Simulation summary

Within HSE06+D3, AuPS2 in Pm, No. 6 is found to have a calculated smallest valence-to-conduction band gap at the same k-point of 1.715 eV. Cd2MgS2Se in Imm2, No. 44 was studied in PBEsol, where its calculated smallest valence-to-conduction band gap at the same k-point equals 1.476 eV. LiO3Ta in C2/m, No. 12 was studied in HSE06, where its calculated smallest valence-to-conduction band gap at the same k-point equals 5.234 eV. In experiments on LiO3Ta (R3c), the smallest direct gap is 4.9 eV (298 K). zinc-blende Si0.5Ge0.5 in F-43m, No. 216 ([001], [110] shear strain component = +3%) was studied in GFN1-xTB (tight binding), where its calculated smallest valence-to-conduction band gap at the same k-point equals 1.742 eV. Within DD-RSH-CAM, Na2InNbO4 in I-42m is found to have a calculated smallest valence-to-conduction band gap at the same k-point of 4.787 eV. GeSi5 in Imm2, No. 44 (under uniaxial strain of -1.5% in the [010] direction) was studied in optB88-vdW, where its calculated smallest valence-to-conduction band gap at the same k-point equals 1.089 eV. Within GW (G0W0 from HSE06), ordered CsBr0.75I0.25 in Cmmm, No. 65 is found to have a calculated smallest valence-to-conduction band gap at the same k-point of 6.629 eV. Within HSE06, Pb3MgSnTe5 in R3m is found to have a calculated smallest valence-to-conduction band gap at the same k-point of 0.876 eV. Within HSE06, Mg2SeTe5Zn4 in P3m1, No. 156 (at the lattice parameters of Cd2Zn4SeTe5) is found to have a calculated smallest valence-to-conduction band gap at the same k-point of 1.664 eV. Within evGW@r2SCAN, AlLiSe2 in I4/mcm, No. 140 is found to have a calculated smallest valence-to-conduction band gap at the same k-point of 4.356 eV. As measured, AlLiSe2 (Pna21) has a band gap of 3.6 eV (powder, optical band gap). K2TlTaSe4 in I-42m (on the lattice of Rb2TlTaSe4) was studied in DD-r2SCANH, where its calculated smallest valence-to-conduction band gap at the same k-point equals 3.795 eV. Within r2SCAN, chalcopyrite-type BeP2Si is found to have a calculated smallest valence-to-conduction band gap at the same k-point of 1.461 eV.